DFT results

Within PBEsol, ZnTe (zinc telluride) (uniaxial [110] strain of +2.4%) is found to have a volume of 28.2 Å^3/atom. When unstrained ZnTe (F-43m) is measured, the volume is 28.22 Å³/atom (diffraction).

L21 InPd2Mn (5 GPa) was studied in rMS-RPBEl, where its density of states within about 0.2 eV of the Fermi energy equals 0.427 states/eV per atom, its avg. Fermi velocity v_F equals 8.003 10⁵ m/s, its spin polarization near the Fermi level equals -18.06 % and its maximum local spin moment equals 4.097 μ_B. Measurements on InPd2Mn (cubic, Fm-3m) at ambient pressure find an ordered moment of 4.3 μB (for Mn, 4.2 K).

ordered Sc0.5In0.5N (P2/m) was studied in r2SCAN, where its volume equals 12.0 Å^3/atom.

Cd2OTe (I-42d) was studied in HSE06, where its calculated lowest direct bandgap equals 0.616 eV.

In4Se3 (tetraindium triselenide) (R-3m) was studied in PET-MAD-S 1.6 (machine-learned potential), where its lowest q = 0 optical phonon frequency ν_opt (minus sign if imaginary) equals -37.78 cm-1.

Within PBEsol, K2HfBr6 (potassium hexabromohafnate) (C2/m) (remark: doubtful) is found to have an average electron effective mass of 1.49 m_e.

ordered Ga0.375Al0.625As (R3m) was studied in r2SCAN0+SOC, where its calculated lowest direct bandgap equals 2.666 eV.

Ba2InAuAs2 (P-6m2) was studied in r2SCAN+SOC, where its calculated E_gap equals 0.00 eV.

Within r2SCAN, potassium palladium oxide (K2PdO2) (Cmc2_1) is found to have a ΔH_f of -1.18 eV atom⁻¹.

Within vdW-DF2, Fe2LiSiP (I4mm) is found to have a density of states within about 0.2 eV of the Fermi energy of 0.556 states/eV per atom.

Within r2SCAN, CuAu-ordered copper gallium disulfide (P-4m2) (lattice parameters set to CuAlS2 values) is found to have a mean nearest-neighbor separation of 2.275 Å and an average distance from the Ga site to its 4 nearest neighbors of 2.294 Å.

full-Heusler AlFeCo2 (-3% (001) biaxial strain) was studied in SevenNet-0 (machine-learned potential) (remark: without LO-TO splitting), where its highest optical phonon frequency at Γ equals 328 cm-1.